Simulation summary

- Ti2WSi2Ge4 [C2], +0.8% uniaxial strain along [010]: DFT-r2SCAN largest W–ligand distance in the first coordination shell 2.824 Å, strain averaged over the two transverse directions -0.117 %
- FeMnPdNi [Pmmm], on the lattice of FePtPdNi: DFT-PBE electronic density of states near the Fermi level (within about 0.2 eV) 1.031 states/eV per atom, average v_F 3.087 10⁵ m/s, spin polarisation near the Fermi level -60.34 %, highest spin magnetic moment among all atomic sites 3.516 μ_B
- Ba₂ZrPbO₆ [Fm3̄m, cubic], (001)-plane biaxial strain: -1%: DFT-PBE (remark: doubtful) directionally averaged hole effective mass (harmonic mean) 1.282 m_0
- AgNiAsCl [R3m, rhombohedral], at 20 GPa: PET-OMAD-S (machine-learned potential) mean atomic volume 14.4 A^3/atom
- MgZr₂O₅ [Cmcm, orthorhombic]: DFT-PBEsol theoretical density 4.450 g/cm3, mean nearest-neighbor separation 2.024 Å, length of lattice vector a 3.965 Å, b-axis lattice constant 10.36 Å, unit-cell parameter c 10.43 Å, average Zr-site bond length (6 nearest neighbors) 2.102 Å
- Sc₅In₂N₇ [I4/mmm, tetragonal]: DFT-PBEsol (remark: doubtful: the gap is so narrow that the bands may be crossed or inverted) calculated band-gap energy 0.13 eV
- cubic CaTiO₃ [Pm3̄m, cubic], (001)-plane biaxial strain: +2%: PET-OMat-S (machine-learned potential) ΔE vs. the undeformed cell 10.03 meV/atom, half-trace of the in-plane stress tensor (compression negative) 6.568 GPa
- Co₂FeIn [P4/mmm, tetragonal]: DFT-r2SCAN (remark: doubtful: it includes the strain energy of another functional's geometry) E_f -0.02 eV per atom
- MnCoAlSi [F4̄3m, cubic]: PET-OMat-S (machine-learned potential) bulk modulus K 201 GPa
- cubic BaTiO₃ [Pm3̄m, cubic]: PBEsol0 calculated min. direct gap 3.864 eV; vs observed: band gap = 3.41 eV (thermal gap from high-temperature equilibrium conductivity (above 600 C), conductivity minimum vs PO2)
- CdZnNb₂S₇ [C2, monoclinic]: DFT-PBEsol E_f -0.61 eV per atom
- Y2O3 [P-421c], +1.6% biaxial strain in the (110) plane: CHGNet 0.3.0 (machine-learned potential) mean atomic volume 18.9 A^3/atom; vs observed: unstrained Y2O3 (Ia-3): volume = 14.91 Å³/atom (diffraction)
- Bh CoPt [P6̄m2, hexagonal], at 2 GPa: DFT-PBEsol calculated band-gap energy 0.00 eV; vs observed: CoPt (P4/mmm) at ambient pressure: band gap = 0 eV (metallic, no gap)
- hexagonal LiO [P6₃/mmc, hexagonal], uniaxially strained by +1.6% along [112̄0]: DFT-PBE low-frequency dielectric constant 10.5
- TiMoN2 [P-3m1]: PET-MAD-S 1.6 (machine-learned potential) lowest zone-center optical phonon frequency (negative if imaginary) 201.6 cm-1
- Ba3In2O3Se3 [Imm2], on the lattice of Ba3In2O3S3: LAK calculated min. direct gap 1.139 eV
- HfSi₂O₆ [C222, orthorhombic], at 2 GPa: DFT-PBEsol calculated band-gap energy 4.99 eV
- rock-salt NaCl [Fm-3m], at 1 GPa: GW (G₀W₀@PBE) calculated min. direct gap 8.278 eV; vs observed: NaCl (NaCl structure, Fm-3m) at ambient pressure: band gap = 8.61 eV
- Al2NP [Amm2]: r2SCAN+rVV10 mean atomic volume 16.9 A^3/atom
- spinel CdAl₂S₄: B3LYP calculated band-gap energy 4.00 eV; vs observed: CdAl2S4 (tetragonal, I-4): band gap = 4.2 eV (approximate)
- Ti₂NbN₃ [I4/mmm, tetragonal], (001)-plane biaxial strain: +2.4%: DFT-r2SCAN calculated band-gap energy 0.00 eV
- PtCoPd [Imm2, orthorhombic]: PET-OMat-S (machine-learned potential) lowest zone-center optical phonon frequency (negative if imaginary) 113.5 cm-1
- CdSeO₄ [Cmcm, orthorhombic], uniaxially strained by +1.5% along [100]: DFT-PBE largest Cd–ligand distance in the first coordination shell 2.388 Å, strain averaged over the two transverse directions -0.611 %
- CuPt-ordered InGaP₂ [R3m, rhombohedral]: DFT-PBEsol theoretical density 4.507 g/cm3, mean nearest-neighbor separation 2.402 Å, length of lattice vector a 3.999 Å, unit-cell parameter c 19.68 Å, average P-site bond length (4 nearest neighbors) 2.454 Å